formula, space group, system, method, remark, result, experiment
rammelsbergite (NiAs2), Pnnm, "(100) surface, 11.8 Å film", GGA-PBE, doubtful: it includes the strain energy of another functional's geometry, surface energy 1.17 J/m2, -
monoclinic ordered Hf0.5Zr0.5Si, "P2_1/m, #11", "(1 0 0) facet, 15.9 Å film", r2SCAN meta-GGA, -, work function 3.54 eV, -
monoclinic ordered SnS0.6Se1.4, "Cm, #8", -, PBE+D3(BJ), -, energy of formation -0.41 eV/atom, -
GaF3, R-3c, -, MS2, doubtful: it includes the strain energy of another functional's geometry, energy of formation -2.50 eV/atom, "formation enthalpy -1160 kJ/mol (298 K, thermochemical tables)"
tetragonal Ta3W3N4, "P4mm, #99", "O_N (site 4 of 4), 25% O", SCAN, -, density of states within about 0.4 eV of the Fermi level 0.298 states/eV per atom, -
hexagonal Al2CO, "P-6m2, #187", "(11-20) facet, 10.4 Å film", GGA-PBE, -, ionization energy 5.24 eV, -
Fe3Sn, P63/mmc, "(0001) surface, 8.5 Å film", GGA-PBE, doubtful: it includes the strain energy of another functional's geometry, surface energy 1.49 J/m2, -
Tl2SnCl6, Fm-3m, "(111) surface, 11.9 Å film", DFT-LDA, -, electron affinity 5.38 eV, -
Mo2Co2Ni, I4/mmm, -, r2SCAN meta-GGA, -, net moment 0.68 μB/atom, -
trigonal In3P2As, "P3m1, #156", "(11-20) facet, 6.3 Å film", GGA-PBEsol, -, electron affinity 4.63 eV, -
orthorhombic PtNiSi2, "Pmn2_1, #31", "Pd_Ni, 1 in 8", PET-OMat-S (machine-learned potential), -, substitution energy -0.17 eV, -
CrFeAs, P4/nmm, "(100) surface, 7.1 Å film", GGA-PBEsol, doubtful, density of states within about 0.2 eV of the Fermi level 0.949 states/eV per atom; spin polarisation near the Fermi level -15.45 %; largest spin moment on one atom 2.718 μB, -
orthorhombic Hf3ZrCN, "Amm2, #38", "(0 1 0) facet, 7.5 Å film", PET-OMat-S (machine-learned potential), -, surface energy 1.73 J/m2, -
orthorhombic ordered GaP0.5As0.5, "Pmn2_1, #31", -, GFN1-xTB (tight binding), -, bulk modulus 63 GPa, -
CdI2-type HfS2, -, -, PET-MAD-S 1.6+D3(BJ) (machine-learned potential), -, volume 22.4 Å³/atom, -
orthorhombic Ti3Al5, "Pmmm, #47", "Sn_Al (site 1 of 4), 1 in 20", GGA-PBEsol, -, lattice constant a 3.901 Å; lattice constant b 4.006 Å; lattice constant c 8.090 Å; mean distance from the doped site to its 12 nearest neighbours 2.874 Å; change in volume per atom 1.037 %, -